GFN1-xTB (tight binding) run on Al₅As₄Bi [I4̄, No. 82] finished: atomic volume = 24.5 A^3/atom
PET-OMat-S (machine-learned potential) run on V3C2 [Cmcm] finished: atomic volume = 9.8 A^3/atom
DFT-r2SCAN run on Ga₆AlBN₄As₄ [P1, No. 1] finished: atomic volume = 15.6 A^3/atom
PET-MAD-S 1.6 (machine-learned potential) run on Sr₂GeF₈ [C2/m, No. 12] finished: atomic volume = 14.8 A^3/atom
PET-OMat-S (machine-learned potential) run on TaVIrCo₂ [Cmmm, No. 65] finished: atomic volume = 13.3 A^3/atom
DFT-r2SCAN run on W₂TiSiC₄ [P3m1, No. 156] finished: atomic volume = 12.2 A^3/atom
DFT-r2SCAN run on Cu₂SnTe₃ [Imm2, No. 44] finished: atomic volume = 28.7 A^3/atom
PET-OMat-S (machine-learned potential) run on CePdSb [P63/mmc] finished: atomic volume = 24.7 A^3/atom
PET-OMat-S (machine-learned potential) run on ordered Pt₃Si₀.₇₅Ge₀.₂₅ [Cm, No. 8] finished: atomic volume = 15.3 A^3/atom
SevenNet-0 (machine-learned potential) run on Cs2PdTe2 [Immm] finished: atomic volume = 40.7 A^3/atom
GAM run on Cs₂PoI₆ [Fm3̄m, No. 225] finished: atomic volume = 51.6 A^3/atom; vs observed: volume = 45.52 Å³/atom (diffraction)
EAM (force field) run on CoAg₂Al₂ [R3m, No. 160] finished: atomic volume = 15.6 A^3/atom
DFT-r2SCAN run on Pt₅Cu₇ [Cmmm, No. 65] finished: atomic volume = 13.3 A^3/atom
DFT-PBEsol run on Ni₃Fe₄Cu [Cmmm, No. 65] finished: atomic volume = 10.9 A^3/atom
DFT-PBEsol run on ordered BeZn₀.₇₅Cd₀.₂₅S₀.₅Te₁.₅ [Fmm2, No. 42] finished: atomic volume = 23.3 A^3/atom
DFT-PBEsol run on CoPt₇ [Fm3̄m, No. 225] finished: atomic volume = 14.6 A^3/atom